Calculated properties

Task: estimate the PBEsol result for tetragonal InGa4As5 in I-4.
Answer: a-axis lattice constant 9.112 Å, unit cell dimension c 5.768 Å, mass per unit volume 5.328 g/cc, average nearest-neighbor distance ⟨d_NN⟩ 2.480 Å and separation of the closest pair of atoms 2.464 Å

Task: estimate the PBE result for the (1 0 0) surface of orthorhombic HfNb3N4 in Imm2 (7.5 Å film).
Answer: electron work function 3.9 eV

Task: estimate the PBE result for TaNbN2 in Pmm2 (remark: doubtful: it includes the strain energy of another functional's geometry).
Answer: enthalpy of formation -1.1 eV atom⁻¹

Task: estimate the r2SCAN result for Sb_Nb (site 1 of 2) in orthorhombic Nb2WMoS8 in Pmm2 (1 in 8).
Answer: average DOS within approximately ±0.4 eV of the Fermi level 0.342 states/eV per atom

Q: What does mBJ give for rhombohedral Sc3AlGa4S12 in R3?
A: The electron band mass is 0.43 mₑ.

Task: estimate the PBE result for cubic SrF2.
Answer: atomic volume 17 Å³ per atom
In experiments on it, the volume is 16.26 Å³/atom (diffraction).

Task: estimate the PBEsol result for the (11-20) surface of rhombohedral Sn2CGe in R3m (3.9 Å film).
Answer: average nearest-neighbor distance ⟨d_NN⟩ 2.214 Å, film thickness measured between the outermost atomic centers 3.256 Å and separation of the closest pair of atoms 2.063 Å

Q: What does SevenNet-0 (machine-learned potential) give for CdZn2O3 in P3m1?
A: The atomic volume is 14 Å³ per atom.

Q: What does PBE give for trigonal TaSiC2 in P3m1?
A: The average DOS within approximately ±0.4 eV of the Fermi level is 0.406 states/eV per atom.

Q: What does PBEsol give for the (11-20) surface of RuCoCu2 in P3m1 (5.1 Å film)?
A: The net spin moment is 0.4 μ_B/atom.

Q: What does r²SCAN+D3(BJ) give for Na6B2Se5S in P1?
A: The atomic volume is 22 Å³ per atom.

Task: estimate the TPSS result for Zn_Ag (site 1 of 2) in epsilon-Ag3Sn in Pmmn (16.7% Zn).
Answer: average DOS within approximately ±0.4 eV of the Fermi level 0.267 states/eV per atom

Task: estimate the LDA result for monoclinic Rb3Ge3BrCl2I6 in Cm.
Answer: electron band mass 0.08 mₑ

Q: What does B3PW91 give for hexagonal Ga2TeSe in P-6m2?
A: The calculated E_g is 1.2 eV.
When GaTe0.5Se0.5 (alloy, monoclinic, C2/m) is measured, the band gap is 1.8 eV (nanostructure, photoluminescence).

Task: estimate the PBE+D3(BJ) result for a two-dimensional crystal of trigonal HfSTe in P3m1 (1 layer).
Answer: average DOS within approximately ±0.2 eV of the Fermi level 0.225 states/eV per atom

Task: estimate the PBEsol result for triclinic Na2H6SeSO10 in P1.
Answer: shear sound speed (polycrystalline) 2.245 km s⁻¹ and Debye temperature (elastic) 333.2 K

Task: estimate the MACE-MPA-0+D3(BJ) (machine-learned potential) result for Y2InGaO6 in R3.
Answer: enthalpy of formation -2.8 eV atom⁻¹

Q: What does SevenNet-l3i5 (machine-learned potential) give for a neutral Ga vacancy (4-fold site) in GaLuO3 in Cm (30-atom cell, from the pure elements)?
A: The formation energy E_f is 7.8 eV.

Q: What does optB88-vdW give for orthorhombic HfNF in Pmn21 (remark: doubtful; without LO-TO splitting)?
A: The ω_max(Γ) is 861 1/cm.

Task: estimate the PET-OMAD-S (machine-learned potential) result for the (100) surface of MnP-type IrSi in Pnma (11.1 Å film).
Answer: surface energy σ 2.8 J/m^2

Task: estimate the PBEsol result for H_i^0 in β-tin Si (32-atom cell).
Answer: maximum change in position of a host atom 0.414 Å

Task: estimate the SevenNet-0 (machine-learned potential) result for the (0 1 0) surface of monoclinic MgLa2TiO6 in P21/c (8.4 Å film).
Answer: surface energy σ 1.0 J/m^2

Q: What does PBE give for Hf_Ta^0 in rhombohedral HfTa3C4 in R-3m (under +3% of biaxial strain in the (111) plane, 32-atom cell)?
A: The average outward relaxation of the first-neighbor shell around the defect is 0.029 Å and the maximum change in position of a host atom is 0.030 Å.

Task: estimate the WC result for Vac_Cs^0 (site 2 of 2) in hexagonal Cs6AuCuO2 in P-6m2 (30-atom cell).
Answer: total spin moment per cell 1 μB and largest atomic spin magnetic moment 0.243 μB

Task: estimate the r2SCAN result for Nb_Ta in hexagonal TaWO4 in P-6m2 (1 in 4) (remark: doubtful: it includes the strain energy of another functional's geometry).
Answer: substitution energy 0.1 eV

Task: estimate the LDA result for the (1 0 0) surface of t-HfO2 (8.8 Å film).
Answer: surface energy σ 1.8 J/m^2

Task: estimate the PBEsol result for cubic RbBiO3 in Pm-3m.
Answer: atomic volume 15 Å³ per atom

Q: What does vdW-DF-cx give for trigonal CdMg3Zn2Se6 in P3m1?
A: The hole effective mass (harmonic mean over directions) is 0.480 mₑ and the E_mix (ref. CdZn5Se6 and CdMg5Se6, both P3m1) is 11.89 meV/atom.

Task: estimate the PBEsol result for the (0 0 1) surface of orthorhombic SrPtIn2 in Cmcm (16.0 Å film) (remark: doubtful).
Answer: average DOS within approximately ±0.2 eV of the Fermi level 0.542 states/eV per atom

Q: What does PBEsol give for Cd_Al in tetragonal PtCuAl4 in I422 (1 in 16)?
A: The average DOS within approximately ±0.4 eV of the Fermi level is 0.353 states/eV per atom.

Q: What does LDA give for S_Mo^0 (next to 6 Se) in trigonal MoSeS in P-3m1 (36-atom cell, from the pure elements) (remark: doubtful: it includes the strain energy of another functional's geometry)?
A: The formation energy E_f is 5.3 eV.

Task: estimate the LDA result for cubic Y4InCu3 in Im-3m.
Answer: calculated E_g 0.0 eV